Crystal  Space group  System  Method  Remark  Result  observed
Y₆WO₁₂  R-3  -  HSEsol  -  theoretical min. direct gap 4.71 eV; theoretical density 6.06 g/cm³; formation energy with respect to competing phases -16 meV/atom  Y6WO12 (Fm-3m): density = 6000 kg/m³
tetragonal CaTiO₃ perovskite  -  -  HSE06  -  mean atomic volume 11.1 Å³ per atom  volume = 11.76 Å³/atom (298 K, diffraction)
K₂CuP  Cmcm  -  r²SCAN+rVV10  -  formation energy -0.43 eV/atom  -
Zr₄NiIr  I422  (211) surface  RPA, on RPBE's structures  -  CO adsorption energy (RPA) -3.27 eV  -
KAuI4  P21/c  -  r²SCAN+rVV10  -  mean atomic volume 38.5 Å³ per atom  volume = 38.89 Å³/atom (diffraction)
InMo3Se3  P63/m  (10-10) surface  r2SCAN  -  meta-GGA (r2SCAN) adsorption energy for *O 1.39 eV; meta-GGA (r2SCAN) adsorption energy for *C 3.74 eV; carbon adsorption energy minus oxygen adsorption energy with the r2SCAN meta-GGA functional 2.35 eV  -
K2Mo9Se9  P63/m  -  r2SCAN  -  formation energy -0.76 eV/atom  -
Rh₇VSe₃₆Cl₂₄  P1  -  r²SCAN+rVV10  -  mean atomic volume 26.0 Å³ per atom  -
InVTe₂O₈  P2₁/c  -  r²SCAN+U+rVV10  -  formation energy -1.69 eV/atom  -
SnSi₂O₆  C2/c  -  HSE06  -  theoretical min. direct gap 5.31 eV  -
HfZr  P-6m2  (10-11) surface  r2SCAN  on the Hf side of (10−11), with the saddle 0.84 eV below the gas  H₂O dissociation barrier starting from the gas-phase molecule at the r2SCAN level 0.00 eV  -
KAg2BiS3  P-1  (01-1) surface  r²SCAN+rVV10  -  γ_surf 0.45 J/m2  -
GaTi₄N₃  P6₃/mmc  -  PBEsol  -  G-modulus 157 GPa; elastic modulus (E) 380 GPa  -
K2Te2  P63/mmc  -  r2SCAN  -  net magnetization 0.00 μ_B/atom  -
cubic CdO₂  -  -  r2SCAN  -  m_h* along the heaviest direction 1.24 m_e; splitting between the top two valence bands at the VBM 0.00 eV; minimum splitting between the top two valence bands near the VBM 0.00 eV; splitting between the spin-up and spin-down valence band maxima 0.00 eV  -
AgIrTe4  P2/m  (100) surface  r²SCAN+rVV10  -  workfunction 5.23 eV  -
AgCd2GaTe4  I-42m  -  r²SCAN+rVV10  -  bulk modulus B_0 46 GPa  -
Sb4Te5S  Cm  -  HSE06  -  theoretical bandgap energy 0.36 eV  -
Nb2Al  P42/mnm  -  r2SCAN  -  mean E_vac for a set of vacancies 2.77 eV  -
CdIn₂SiAs₄  I-42m  Co replacing Si  the study of a defect (r²SCAN+rVV10, against HSE06's band edges)  -  defect formation energy for a midgap Fermi level, minimized over the allowed atomic chemical potentials 2.15 eV  -
Nb5SiB2  I4/mcm  (213) surface  r2SCAN  -  γ_surf 2.88 J/m2  -
TiSe15O32  Cm  -  HSE06+D3  -  theoretical min. direct gap 4.61 eV; theoretical band gap with SOC 4.61 eV; theoretical density 4.21 g/cm³; formation energy with respect to competing phases 42 meV/atom  -
Zr₂V₂C₃  C2/m  dilute Te dopant  r2SCAN  -  enthalpy of solution of Te substituting for C 4.72 eV; solution energy of Te on the C site at saturation 6.20 eV; ΔV per Te-for-C substitution 18.7 Å3  -
Cu₂BeGeSe₄  I-42m  -  HSE06+D3  -  theoretical min. direct gap 0.99 eV; theoretical band gap with SOC 0.80 eV; theoretical density 5.57 g/cm³; formation energy with respect to competing phases 20 meV/atom  -
xenotime YPO₄  -  -  G₀W₀@r²SCAN  -  theoretical G0W0 band gap 9.29 eV  optical gap = 8.55 eV (powder, 7 K, exciton peak in VUV luminescence excitation spectrum)
LaScGe  I4/mmm  -  r2SCAN  -  formation energy -0.83 eV/atom  -
NiAs-type NiBi  -  -  PBEsol  -  net magnetization 0.00 μ_B/atom  -
Mo  -  -  LDA  -  bulk modulus B_0 295 GPa  bulk modulus = 272.5 GPa (300 K)
ZnV₂O₆  C2/m  -  HSE06  -  electron Fermi-surface complexity factor calculated with the HSE06 hybrid functional 2.7; smallest principal electron effective mass (HSE06) 2.07 m_e; HSE06 electron effective mass along the heaviest direction 4.84 m_e; smallest HSE06 direct gap between the first and second conduction bands near the band edge 0.07 eV; assured electron complexity factor (HSE06) 2.7; assured electron DOS mass m_de calculated with the HSE06 hybrid functional 4.87 m_e  -
SrLaAl₃O₇  Cmm2  (201) surface  r2SCAN  -  γ_surf 1.40 J/m2  -
CaInBr₃  Cmcm  -  r²SCAN+rVV10  -  formation energy -1.68 eV/atom  -
L12 HfIr₃  -  (111) surface  RPA, on RPBE's structures  -  CO adsorption energy (RPA) -1.85 eV  -